Task: estimate the DFT (PBE) result for the (010) surface plane of CoFe (Amm2) (6.0-Å-thick slab).
Answer: net spin moment 2.25 Bohr magnetons per atom

Q: What does DFT (PBEsol) give for Mn(Ag) in fcc silver (sublattice concentration 1/27)?
A: The ΔE_sub is 0.74 eV.

Task: estimate the AM05 result for V(W)⁰ in AlBiW (I4mm) (simulation box of 27 atoms).
Answer: mean density of states in a window of roughly ±0.4 eV centred on EF 0.373 states/eV per atom

Task: estimate the DFT (PBEsol) result for Ag3F4Na (Pm-3m).
Answer: mixing enthalpy with respect to Fm-3m AgF and Fm-3m NaF 13.13 meV atom⁻¹

Q: What does DFT (PBE) give for V(N)⁰ (site 1 of 6) in Al4In4N12ScY3 (P3m1) (24-atom supercell, referenced to the pure elements) (remark: doubtful: it includes the strain energy of another functional's geometry)?
A: The ΔEf is 3.69 eV.

Q: What does r2SCAN meta-GGA give for the (110) surface plane of Ge2MoSi2Ti (F222) (8.4-Å-thick slab)?
A: The mean density of states in a window of roughly ±0.2 eV centred on EF is 0.513 states/eV per atom.

Q: What does B3LYP give for the (110) surface plane of Mg3O5Zn2 (I4/mmm) (6.4-Å-thick slab)?
A: The calculated bandgap is 4.05 eV.

Q: What does DFT (PBE) give for P(In)⁰ in AlIn3P4 (P-43m) (32-atom supercell, referenced to the pure elements)?
A: The ΔEf is 2.24 eV.

Task: estimate the DFT (PBEsol) result for the (11-20) surface plane of Cd2ClP (R3m) (6.5-Å-thick slab).
Answer: IP 5.49 eV

Q: What does DFT (PBEsol) give for the (100) surface of ZrSiS (P4/nmm) (7.0 Å film) (remark: doubtful: the gap is so narrow that the bands may be crossed or inverted)?
A: The calculated min. direct gap is 0.075 eV.

Task: estimate the DFT (PBE) result for Nb2WCN2 (P3m1).
Answer: mean density of states in a window of roughly ±0.4 eV centred on EF 0.173 states/eV per atom

Task: estimate the r2SCAN meta-GGA result for the (001) surface plane of alpha-zirconium monosilicide (10.6-Å-thick slab).
Answer: surface formation energy 2.39 J/m2

Task: estimate the SevenNet-l3i5 (machine-learned potential) result for As2BaCoMn (I-4m2).
Answer: polycrystalline shear modulus in the Voigt-Reuss-Hill approximation 23.47 GPa, isotropic Young's modulus in the Voigt–Reuss–Hill (VRH) scheme 60.68 GPa, elastic modulus C11 96.21 GPa, elastic modulus C12 23.50 GPa, elastic modulus C13 35.94 GPa and elastic modulus C33 61.12 GPa

Task: estimate the DFT (PBE) result for Be(B) in boron phosphide (I-4m2) (+1.5% biaxial strain in the (001) plane, 1/16 doping).
Answer: unit-cell edge length a 3.264 angstrom, lattice parameter c 4.545 angstrom, average distance from the impurity site to the 4 nearest atoms 2.070 angstrom and ΔV_atom/V_atom 0.577 %

Q: What does DFT (PBEsol) give for the (10-10) surface of ScAl3O6 (P-3m1) (10.9 Å film)?
A: The IP is 6.30 eV.

Q: What does rev-vdW-DF2 give for Pd(S)⁰ (site 2 of 3) in PdS6Ta2 (C2/m) (27-atom supercell, referenced to the pure elements)?
A: The ΔEf is 2.11 eV.

Q: What does PET-OMat-S (machine-learned potential) give for V(Ti)⁰ in Se4SnTi (P-3m1) (24-atom supercell, referenced to the pure elements) (remark: doubtful: it includes the strain energy of another functional's geometry)?
A: The ΔEf is 4.74 eV.

Task: estimate the HSE06+D3(BJ) result for a sheet of BiSb3Te6 (Pm) (1 layer).
Answer: calculated bandgap 1.12 eV
Experimentally, bulk BiSb3Te6 (alloy, R-3m) has a band gap of 0.17 eV (FTIR absorption edge).

Q: What does DFT (PBEsol) give for V(Ga)⁰ (site 1 of 6) in AsGa6N3P2 (P1) (simulation box of 24 atoms)?
A: The mean density of states in a window of roughly ±0.4 eV centred on EF is 0.207 states/eV per atom.

Task: estimate the DFT (PBE) result for SeSn4Te3 (Pm-3m).
Answer: formation energy from the elements -0.30 eV per atom

Task: estimate the PET-OMat-S (machine-learned potential) result for As2GaIn2P (Imm2).
Answer: polycrystalline shear modulus in the Voigt-Reuss-Hill approximation 30.34 GPa, isotropic Young's modulus in the Voigt–Reuss–Hill (VRH) scheme 76.84 GPa, frequency of the highest optical mode at Γ in the computed cell 305.3 cm^-1, mixing enthalpy with respect to Imm2 Ga3PAs2 and Imm2 In3PAs2 16.32 meV atom⁻¹, Poisson's ratio νH in the Hill approximation 0.266 and Vickers hardness (empirical model) 4.581 GPa

Q: What does DFT (PBE) give for the (111) surface plane of face-centered cubic tin (8.4-Å-thick slab)?
A: The workfunction is 3.63 eV.
Measurements on Sn (β (white), I41/amd) find a work function of 4.42 eV (photoelectric).

Q: What does DFT (PBE) give for Ge2HfRu2Sr (Pmn2_1)?
A: The mean density of states in a window of roughly ±0.4 eV centred on EF is 0.599 states/eV per atom.

Q: What does HSE06@PBE give for the (110) surface plane of Au2Br3Cl3Cs2 (Fmm2) (12.0-Å-thick slab) (remark: doubtful: the k-mesh, or the interpolation on it, may be too coarse)?
A: The calculated min. direct gap is 2.054 eV.